formula, space group, case, experiment, method, remark, result
Ru₃MnTi₂, #123, -, -, PET-OMat-S (machine-learned potential), -, elastic tensor component C44 85.59 GPa; Poisson's ratio (Voigt–Reuss–Hill average) 0.295; longitudinal sound velocity v_l (polycrystalline) 5.968 km s⁻¹; transverse elastic wave velocity in the polycrystal 3.217 km s⁻¹; Debye temperature from elastic wave velocities 440.8 K
Al₆N₅Sb, #146, -, -, PET-OMAD-S (machine-learned potential), -, elastic tensor component C44 61.94 GPa; Poisson's ratio (Voigt–Reuss–Hill average) 0.279; longitudinal sound velocity v_l (polycrystalline) 7.949 km s⁻¹; transverse elastic wave velocity in the polycrystal 4.402 km s⁻¹; Debye temperature from elastic wave velocities 625.8 K
IrSeF, #156, constrained to the IrSF lattice, -, PET-MAD-S 1.6+D3(BJ) (machine-learned potential), -, elastic tensor component C44 30.60 GPa; Poisson's ratio (Voigt–Reuss–Hill average) 0.340
Mg₂GeTe₄, #121, -, -, WC, doubtful: the differences between the cells may be largely numerical noise or rounding, elastic tensor component C44 12.01 GPa
LiPtZr₃Hf₃, #146, -, -, PET-OMat-S (machine-learned potential), -, elastic tensor component C44 28.92 GPa; Poisson's ratio (Voigt–Reuss–Hill average) 0.433; longitudinal sound velocity v_l (polycrystalline) 3.324 km s⁻¹; transverse elastic wave velocity in the polycrystal 1.139 km s⁻¹; Debye temperature from elastic wave velocities 140.9 K
Ba2CoWO6, Fm-3m, -, "ordered moment 2 μB (cubic double perovskite, rock-salt ordered, powder, for Co, 2 K, neutron diffraction)", r2SCAN, -, elastic tensor component C44 93.34 GPa; highest spin magnetic moment among all atomic sites 2.692 μB; Poisson's ratio (Voigt–Reuss–Hill average) 0.364; longitudinal sound velocity v_l (polycrystalline) 5.133 km s⁻¹; transverse elastic wave velocity in the polycrystal 2.376 km s⁻¹; Debye temperature from elastic wave velocities 336.8 K
Pd₈Hf, #139, -, -, GFN1-xTB (tight binding), -, elastic tensor component C44 43.39 GPa; Poisson's ratio (Voigt–Reuss–Hill average) 0.378; longitudinal sound velocity v_l (polycrystalline) 3.930 km s⁻¹; transverse elastic wave velocity in the polycrystal 1.743 km s⁻¹; Debye temperature from elastic wave velocities 229.3 K
Sn₄ZrS₄Se₆, #156, -, -, PET-OMat-S+D3(BJ) (machine-learned potential), -, elastic tensor component C44 8.70 GPa; Poisson's ratio (Voigt–Reuss–Hill average) 0.249